Simulation summary

r2SCAN predicts that triclinic TaHf3CaBa2NaO12 (P1) has a formation energy of -3.43 eV per atom.
HSE06 with spin-orbit coupling gives trigonal Bi2LaTe4I (P3m1) a share of the conduction edge's spins on one axis in HSE06 of 50 %, a spin splitting at the conduction edge in HSE06 of 315 meV, a band gap with spin-orbit coupling in HSE06 of 0.23 eV, a share of the valence edge's spins on one axis in HSE06 of 50 %, a spin splitting at the valence edge in HSE06 of 161 meV and a linear coefficient of the valence edge's spin splitting in HSE06 of 2.03 eV Å.
Meep, on r2SCAN+U with the gap of HSE06 predicts that TaVO4 (I41md) has a wire-grid extinction ratio at 193 nm of 34.1 dB and a wire-grid transmittance at 193 nm of 22 %.
G0W0 from r2SCAN gives α-Al2O3 a theoretical least direct gap by G0W0 with spin-orbit coupling of 9.70 eV and a theoretical excess of the least direct gap over the band gap by G0W0 with spin-orbit coupling of 0.00 eV.
r2SCAN gives orthorhombic NiCo2B (Pnma) a bulk modulus of 235 GPa.
r2SCAN predicts that monoclinic MoTiCuO6 (C2) has a theoretical band gap of 0.93 eV.
r2SCAN predicts that tetragonal La3Sr2C10 (I4/mmm) has a width of the clear window above the lowest plasmon of 0.41 eV, a width of the hyperbolic range of photon energy of 0.21 eV, a chroma C* of 45, a lightness L* of 54, a redness a* of 28 and a yellowness b* of 36.
r2SCAN gives trigonal V4C7S8 (P-3) (remark: the magnetic order is undecided) a magnetic moment of 0.22 μB per atom.
r2SCAN+rVV10 gives Pb2SnGeTe4 (Cm) a bulk modulus of 35 GPa.
r2SCAN predicts that Cs2HfO3 (Cmce) has a density of 5.53 g/cm³, an energy above competing phases of 77 meV/atom and a cohesive energy of 5.33 eV/atom.
DD-RSH-CAM with spin-orbit coupling predicts that orthorhombic SnIn2MgN4 (Pmn21) has a theoretical band gap of 1.71 eV.
strained cells' levels (r2SCAN, without spin-orbit coupling) gives orthorhombic VCu2KTe4 (Ama2) (temperature: 600, bands: hse06, carriers: holes, doping: 19) a holes' deformation potential of 1.0 eV.
r2SCAN+rVV10 gives HgGa2SiSb4 (I-42m) a bulk modulus of 55 GPa.
HSE06 gives trigonal ordered Ga0.25Al0.75P (P3m1) a magnetic moment of 0.00 μB per atom.
r2SCAN predicts that monoclinic TaZr3O3NS4 (P21) has a shear modulus of 61 GPa and a Young's modulus of 162 GPa.
r2SCAN gives tetragonal Cu3Ni2Fe3 (P4/mmm) (remark: the magnetic order is undecided) a magnetic moment of 1.26 μB per atom.
r2SCAN predicts that orthorhombic Ga2CoV (Pnma) has a lead of the lowest order, collinear or not, over parallel spins of 52 meV per magnetic atom.
r2SCAN predicts that the (110) surface of Heusler Co2FeSn (Fm-3m) has a surface energy of 1.72 J/m².
As measured, TaC (Fm-3m) has a volume of 11.04 Å³/atom (diffraction). PBEsol gives hexagonal TaC (P63/mmc) a volume of 10.9 Å³ per atom.
r2SCAN+rVV10 gives triclinic Be2LiCsI4Cl2 (P1) a density of 3.84 g/cm³ and a cohesive energy of 3.19 eV/atom.
r2SCAN+U gives monoclinic HgCu2Rb4O4 (P21/c) a shear modulus of 7 GPa and a Young's modulus of 19 GPa.
r2SCAN gives orthorhombic W3Ti (015) (Immm) a surface energy of 3.42 J/m².
When ScGdO3 (Pnma) is measured, the density is 6.638 g/cm³ (perovskite, from unit-cell volume). r2SCAN predicts that perovskite ScGdO3 has a density of 6.64 g/cm³, an energy above competing phases of -6 meV/atom and a cohesive energy of 7.11 eV/atom.
r2SCAN predicts that tetragonal MgBi2O6 (P42/mnm) has a volume of 12.7 Å³ per atom.